| formula | symmetry | case | method | remark | result | experiment |
|---|---|---|---|---|---|---|
| palladium ditelluride | Pa-3 | - | GGA-PBE | - | theoretical density 8.082 g/cm^3; mean NN distance 2.760 angstrom; cell parameter a 6.673 angstrom; average nearest-neighbor distance at the 4-coordinate Te site 2.813 angstrom | PdTe2 (CdI2 type, P-3m1): density = 8.29 g/cm³ (polycrystal) |
| GeTaCSn | P3m1 | at 3 GPa | GGA-PBEsol | - | density of states N(E) averaged over approximately E$_{F}$ ± 0.2 eV 0.638 states/eV per atom | - |
| VSnS$_{4}$ | P3m1 | - | PET-OMat-S+D3(BJ) (machine-learned potential) | without LO-TO splitting | highest Γ-point phonon frequency 382 cm⁻¹ | - |
| MgNi$_{3}$Mn$_{4}$O$_{12}$ | Im-3 | - | r²SCAN | - | maximum site-projected spin moment 2.770 μ_B | - |
| Mg$_{3}$GeO$_{4}$ | Cm | P = 9 GPa | rev-vdW-DF2 | - | volume 10.0 Å³ per atom | - |
| ordered Mg$_{0.4}$Zn$_{0.6}$O | R3m | -2% [0001] uniaxial strain | SevenNet-0 (machine-learned potential) | - | volume 12.2 Å³ per atom | - |
| ordered W$_{0.75}$Mo$_{0.25}$O$_{3}$ | P4 | biaxial ε$_{∥}$ = -2%, (100) plane | GGA-PBEsol | - | calculated band gap 0.76 eV | - |
| barium metastannate | Imma | starting space group Imma | SevenNet-l3i5 (machine-learned potential) | - | volume 14.7 Å³ per atom | BaSnO3 (Pm-3m): volume = 13.87 Å³/atom (diffraction) |